First-principles data

Crystal	Space group	Case	Theory	Remark	Calculated band gap [eV]	observed
C15 ZrZn₂	Fd3̄m	-	WC	-	0.00	band gap = 0 eV (a metal, no gap)
Y₃GaN₄	P4̄m2	on the lattice of In3GaN4	optB88-vdW	-	1.38	-
zincblende cadmium sulfide	-	-	HSE06	-	1.90	band gap = 2.42 eV (sphalerite, 298 K)
CaCd2Sb2	P-3m1	-	PBE0@PBE	doubtful: the step to a band edge, which was taken from another method's bands, may not hold here	1.08	-
BAlP₂	P3m1	-	PBE0@PBE	-	1.73	-
rocksalt barium selenide	-	+1.5% biaxial strain in the (001) plane, other dimensions held	PBE0@PBE	-	3.45	unstrained BaSe (Fm-3m): band gap = 3.7 eV
GaAlN₂	P3m1	-	PBE+D3	-	2.70	-
cubic zinc telluride	-	-	GW (G₀W₀@PBE)	-	2.28	band gap = 2.3 eV (300 K)